DFT results

Within MACE-MPA-0 (machine-learned potential), HfZrO4 [P-4m2] (remark: without LO-TO splitting) is found to have a highest phonon wavenumber at q = 0 (without LO–TO splitting) of 630 cm^-1.

B11 AgTi was studied in DFT-PBEsol (remark: without LO-TO splitting), where its highest phonon wavenumber at q = 0 (without LO–TO splitting) equals 301 cm^-1.

rhombohedral BiBa₂SbO₆ was studied in DFT-PBEsol (remark: without LO-TO splitting), where its highest phonon wavenumber at q = 0 (without LO–TO splitting) equals 656 cm^-1.

Cu4CoPtNi2 [P4/mmm] was studied in MACE-MPA-0 (machine-learned potential) (remark: without LO-TO splitting), where its highest phonon wavenumber at q = 0 (without LO–TO splitting) equals 236 cm^-1.

Pt2Si3 [P63/mmc] (+2.4% biaxial strain in the (0001) plane, other dimensions held) was studied in PET-MAD-S 1.6 (machine-learned potential) (remark: without LO-TO splitting), where its highest phonon wavenumber at q = 0 (without LO–TO splitting) equals 320 cm^-1.

Within DFT-PBEsol, Sn₃HfO₈ [Pmmm] ((010) plane strained biaxially by +4.5%) (remark: without LO-TO splitting) is found to have a highest phonon wavenumber at q = 0 (without LO–TO splitting) of 722 cm^-1.

AgCs₂SbCl₆ double perovskite [Fm3̄m] (+1.8% [110]/[001] shear strain) was studied in DFT-PBEsol (remark: without LO-TO splitting), where its highest phonon wavenumber at q = 0 (without LO–TO splitting) equals 269 cm^-1. In experiments on unstrained AgCs2SbCl6 (Fm-3m), the highest zone-centre phonon is 288 cm⁻¹ (powder, Raman).

In₄NPAs₂ [I4̄] was studied in MACE-MPA-0+D3(BJ) (machine-learned potential) (remark: without LO-TO splitting), where its highest phonon wavenumber at q = 0 (without LO–TO splitting) equals 446 cm^-1.

ZnSiN₂ [P3m1] ((0001) plane strained biaxially by +1.5%) was studied in DFT-PBEsol (remark: without LO-TO splitting), where its highest phonon wavenumber at q = 0 (without LO–TO splitting) equals 982 cm^-1.

ordered Si₀.₅Ge₀.₅ [P3m1] (at a pressure of 2 GPa) was studied in DFT-PBEsol (remark: without LO-TO splitting), where its highest phonon wavenumber at q = 0 (without LO–TO splitting) equals 492 cm^-1. In the lab, Si0.5Ge0.5 (diamond-type random alloy, Fd-3m) shows a highest zone-centre phonon of 490 cm⁻¹ (film, 300 K, Raman scattering).

3C-SiC [F-43m] (+2.4% uniaxial strain along [001], other dimensions held) was studied in EDIP (force field) (remark: without LO-TO splitting), where its highest phonon wavenumber at q = 0 (without LO–TO splitting) equals 1095 cm^-1. In the lab, unstrained SiC (3C (zinc blende), F-43m) shows a highest zone-centre phonon of 797.5 cm⁻¹ (292 K, FTIR reflectance).

Within PET-OMat-S (machine-learned potential), GeZrCSn [P3m1] (remark: without LO-TO splitting) is found to have a highest phonon wavenumber at q = 0 (without LO–TO splitting) of 601 cm^-1.